First-principles data

We ran DFT (PBEsol) on a sheet of TaVSe2S2 and found that its formation enthalpy is -0.87 eV atom⁻¹.
In experiments on AgCuS (room-temperature orthorhombic (beta), Cmc21) at ambient pressure, the band gap is 0.9 eV (optical diffuse reflectance). We ran DFT (PBEsol) on AgCuS (P4/nmm) (at 4 GPa) and found that its theoretical electronic band gap is 0.00 eV.
When monoclinic Zr2SiN4 (Pm) is calculated with DFT (PBEsol), the average distance from the Zr site to its 4 nearest neighbors is 2.040 Å.
We ran DFT (PBEsol) on rhombohedral YScBi2O6 (R3) and found that its m_h* (harmonic average over directions) is 0.720 m_0.
When orthorhombic Cu6GeGa (Pmm2) (same cell size and shape as Cu6SnGa) is calculated with DFT (PBEsol), the D(E) averaged from about 0.2 eV below to about 0.2 eV above E_F is 0.295 states/eV per atom.
When SrO (Fm-3m) is measured, the band gap is 6.0 eV. When rock-salt SrO is calculated with GW (G0W0 from PBEsol), the theoretical electronic band gap is 5.03 eV.
We ran DFT (PBEsol) on ZrSnSSe3 (P3m1) (+2.4% biaxial strain in the (0001) plane, other dimensions held) and found that its theoretical direct band gap is 1.086 eV.
When Ge3SiO8 (Cmmm) (+3% biaxial strain in the (001) plane) is calculated with DFT (PBEsol), the lowest zone-center optical phonon frequency (negative if imaginary) is 146.8 cm-1, the direction-averaged optical dielectric constant is 4.219 and the mean long-wavelength refractive index is 2.054.
We ran SevenNet-0 (machine-learned potential) on tetragonal HfTaO4 (P-4m2) and found that its bulk elastic modulus is 177 GPa.
We ran GFN1-xTB (tight binding) on monoclinic ordered Ge0.1875Si0.8125 (Cm) (uniaxially strained by -2% along [100]) (remark: doubtful: the gap is so narrow that the bands may be inverted) and found that its m_h* (harmonic average over directions) is 0.271 m_0.
We ran DFT (PBEsol) on ZnSiBi2 (P3m1) (on the lattice of ZnSiSb2) and found that its D(E) averaged from about 0.2 eV below to about 0.2 eV above E_F is 0.296 states/eV per atom and its average Fermi velocity is 4.751 10⁵ m/s.
Experiment gives LaNbO4 (monoclinic, C2/c) a density of 5.906 g/cm³ (powder, X-ray density, XRD unit cell). When tetragonal LaNbO4 is calculated with DFT (PBE), the a-axis lattice constant is 5.429 Å, the lattice parameter c is 11.72 Å, the crystallographic density D_x is 5.686 g/cm³, the mean nearest-neighbor separation is 1.982 Å, the shortest Nb–neighbor distance in the first coordination shell is 1.875 Å and the distance from Nb to its farthest first-shell neighbor is 1.875 Å.
When rhombohedral Ti4FeIr2Co (R-3m) is calculated with MACE-MPA-0 (machine-learned potential), the atomic volume is 14.3 A^3/atom.
In experiments on unstrained SiC (P3m1), the volume is 10.35 Å³/atom (diffraction). We ran DFT (PBEsol) on 14H-SiC (uniaxially strained by +1.6% along [11-20]) and found that its atomic volume is 10.5 A^3/atom.
We ran DFT (LDA) on orthorhombic CaCuO2 (Cmcm) (same cell size and shape as SrCuO2) and found that its D(E) averaged from about 0.2 eV below to about 0.2 eV above E_F is 0.177 states/eV per atom.
We ran HSE06@PBE on trigonal ordered Ge0.625Si0.375 (P3m1) (biaxially strained by +0.5% in the (0001) plane) and found that its theoretical direct band gap is 0.860 eV.
When Pb2FeTaO6 (P4/mmm) is calculated with DFT (PBE), the formation enthalpy is -1.85 eV atom⁻¹.
We ran DFT (LDA) on In2B2N3P (P3m1) (remark: doubtful: it includes the strain energy of another functional's geometry) and found that its formation enthalpy is -0.04 eV atom⁻¹.
We ran PBE0@PBE on palmierite-type Sr3P2O8 (biaxially strained by +1.6% in the (0001) plane) and found that its theoretical direct band gap is 8.557 eV.
When trigonal ordered HgS0.5Se0.25Te0.25 (P3m1) is calculated with DFT (PBE), the bulk elastic modulus is 42 GPa.
We ran LDA (VWN) on TaZn2 (Fd-3m) (+1% uniaxial strain along [111]) (remark: doubtful: it includes the strain energy of another functional's geometry) and found that its E_strained − E_unstrained is 6.233 meV atom⁻¹.
When orthorhombic BaI2 (Pnma) is calculated with DFT (PBEsol), the theoretical electronic band gap is 3.44 eV.
We ran DFT (PBE) on tetragonal ordered Mg0.5Cd0.25Zn0.25S (P4mm) and found that its atomic volume is 18.4 A^3/atom.
When orthorhombic ordered Si0.5Ge0.5C7 (Imm2) (biaxially strained by +1.5% in the (001) plane) is calculated with PET-OMAD-S (machine-learned potential), the E_strained − E_unstrained is 7.070 meV atom⁻¹ and the direction-averaged in-plane stress σ_ip (positive for tension) is 10.60 GPa.